{"compound": "Hf3TiNb2N6", "space_group": "#12", "system": "+1.5% uniaxial strain along [001]", "method": "r²SCAN", "atomic volume [Å³/atom]": 11}
{"compound": "Ir2Ni2SiGe3", "space_group": "#6", "system": "at 8 GPa", "method": "AM05", "atomic volume [Å³/atom]": 13}
{"compound": "InAl5N6", "space_group": "#156", "method": "MACE-MPA-0+D3(BJ) (machine-learned potential)", "atomic volume [Å³/atom]": 11}
{"compound": "SiAs2O7", "space_group": "#176", "method": "MACE-MPA-0 (machine-learned potential)", "atomic volume [Å³/atom]": 14}
{"compound": "WS2", "space_group": "P63/mmc", "system": "-2% biaxial strain in the (0001) plane", "method": "PBE+D3(BJ)", "atomic volume [Å³/atom]": 17, "lab value": "unstrained WS2 (P63/mmc): volume 17.68 Å³/atom (diffraction)"}
{"compound": "Zn3S2Te", "space_group": "#156", "method": "r²SCAN", "atomic volume [Å³/atom]": 22}
{"compound": "Sn2Cu", "space_group": "Fm-3m", "method": "PBE", "atomic volume [Å³/atom]": 23}
{"compound": "ordered Si0.5Ge0.5", "space_group": "#44", "system": "-0.5% biaxial strain in the (001) plane", "method": "PBE", "atomic volume [Å³/atom]": 23}
{"compound": "wolfram (W)", "method": "PBE", "atomic volume [Å³/atom]": 16, "lab value": "volume 15.85 Å³/atom (298 K, diffraction)"}
{"compound": "LiAgSe", "space_group": "P4/nmm", "system": "+2% biaxial strain in the (001) plane", "method": "MACE-MPA-0 (machine-learned potential)", "atomic volume [Å³/atom]": 19}
{"compound": "auric selenide (Au2Se3)", "space_group": "#43", "method": "SevenNet-l3i5 (machine-learned potential)", "atomic volume [Å³/atom]": 25}
{"compound": "TiTa", "space_group": "#65", "system": "+0.5% biaxial strain in the (010) plane", "method": "PBEsol", "atomic volume [Å³/atom]": 17}